Formula & Symmetry & Case & Method & Remark & Result & observed \\
\hline
ZrFeCo4 & F-43m & - & DFT (PBEsol) & - & a 6.640 Å; ρ$_{calc}$ 8.684 g/cm³; average nearest-neighbor distance 2.474 Å; shortest Co–X distance (X in the first shell) 2.335 Å; longest Co–neighbour distance in the first coordination sphere 2.361 Å & - \\
copper(I) cyanide & P6mm, no. 183 & - & HSE06+D3 & doubtful: two programs disagree under rev-vdW-DF2 & a 3.602 Å & - \\
Cd$_3$Hg$_5$O$_8$ & P1, no. 1 & - & r2SCAN+D3(BJ) & - & a 6.107 Å; cell parameter along the b axis 6.145 Å; lattice parameter c 6.764 Å; ρ$_{calc}$ 10.43 g/cm³; average nearest-neighbor distance 2.121 Å; shortest Cd–X distance (X in the first shell) 2.277 Å & - \\
CsH$_5$P$_2$O$_8$ & P$\bar{1}$, no. 2 & biaxially strained by -1.5% in the (100) plane & DFT (r2SCAN) & - & a 6.843 Å; cell parameter along the b axis 7.670 Å; lattice parameter c 8.022 Å; ρ$_{calc}$ 2.863 g/cm³; average nearest-neighbor distance 1.321 Å; shortest H–X distance (X in the first shell) 0.971 Å & - \\
Fe$_3$Pt$_2$Pd$_3$ & P$\bar{4}$m2, no. 115 & biaxially strained by +1.5% in the (001) plane & DFT (PBEsol) & - & a 3.849 Å; lattice parameter c 7.488 Å; ρ$_{calc}$ 13.13 g/cm³; average nearest-neighbor distance 2.667 Å; shortest Pd–X distance (X in the first shell) 2.650 Å; longest Pd–neighbour distance in the first coordination sphere 2.722 Å & - \\
V$_2$Pt$_3$ & Immm, no. 71 & under 4.5 GPa & DFT (r2SCAN) & - & a 2.696 Å; cell parameter along the b axis 3.807 Å; lattice parameter c 13.74 Å; ρ$_{calc}$ 16.19 g/cm³; average nearest-neighbor distance 2.651 Å; shortest Pt–X distance (X in the first shell) 2.645 Å & - \\
AgIn & P6/mmm, no. 191 & - & DFT (r2SCAN) & - & a 5.772 Å; lattice parameter c 4.759 Å; ρ$_{calc}$ 8.079 g/cm³; average nearest-neighbor distance 2.892 Å & - \\
β-Ga2Se3 & Cc & - & DFT (r2SCAN) & - & a 6.721 Å; cell parameter along the b axis 11.81 Å; lattice parameter c 6.691 Å; ρ$_{calc}$ 4.969 g/cm³; average nearest-neighbor distance 2.386 Å; angle between the a and c axes of the conventional cell 108.6 deg & a = 6.661, b = 11.652, c = 6.649 Å (X-ray powder diffraction, on the paper's own axes) \\